Computed values

In experiments on ScN (Fm-3m), the highest zone-centre phonon is 340.7 cm⁻¹ (film, spectroscopic ellipsometry). With MACE-MPA-0 (machine-learned potential), we obtain for rock-salt scandium(III) nitride (+0.5% biaxial strain in the (001) plane) (remark: without LO-TO splitting) a highest Γ-point phonon frequency of 294 1/cm. With PET-OMAD-S (machine-learned potential), we obtain for B4AlP3As2 [Imm2, no. 44] a lowest optical phonon frequency at Γ (imaginary shown as negative) of 124.5 1/cm. With GGA-PBEsol, we obtain for Sc4PAsBi2 [Imma] (C2/m order with 62% unlike pairs) a volume of 22.5 Å³ per atom. Calculations on YAuO2 [P63/mmc] with SCAN yield an electron band mass of 0.41 m_e. Calculations on intermetallic LaFe4Al8 [I4/mmm, no. 139] (no spin) with GGA-PBEsol yield a volume of 14.5 Å³ per atom. With PET-OMat-S (machine-learned potential), we obtain for ilmenite-type ZnTiO3 [R-3] (+1% uniaxial strain along [0001], other dimensions held) a strain energy of 0.745 meV/atom and a uniaxial normal stress (compression negative) of 2.217 GPa. With MACE-MPA-0 (machine-learned potential), we obtain for HfZrCuAuSn4 [Pmm2, no. 25] a volume of 20.9 Å³ per atom. With GGA-PBEsol, we obtain for PdSn [Pnma] a density of states within about 0.2 eV of the Fermi energy of 0.239 states/eV per atom. With DFT-LDA, we obtain for W2TiMoTe8 (tungsten titanium molybdenum telluride) [P3m1, no. 156] (-0.8% uniaxial strain along [1-100]) a density of states within about 0.4 eV of the Fermi energy of 0.303 states/eV per atom. With rSCAN, we obtain for FeGa [Pm-3m] (on the lattice of AgGa) a density of states within about 0.2 eV of the Fermi energy of 1.021 states/eV per atom, a mean magnitude of the group velocity on the Fermi surface of 4.152 10⁵ m/s, an electron spin polarization in an energy window around E_F of -63.07 % and a largest local spin magnetic moment μ_spin of 3.067 Bohr magnetons. Calculations on Pb3STeSe [C2/m, no. 12] (-2.4% biaxial strain in the (100) plane) with r²SCAN yield a volume of 29.5 Å³ per atom. Calculations on Sb2AsTe [P2/m] (P2/m order with 67% unlike pairs) with DFT-LDA (remark: doubtful: it includes the strain energy of another functional's geometry) yield an E − E(R-3m ordering) of 56.77 meV/atom.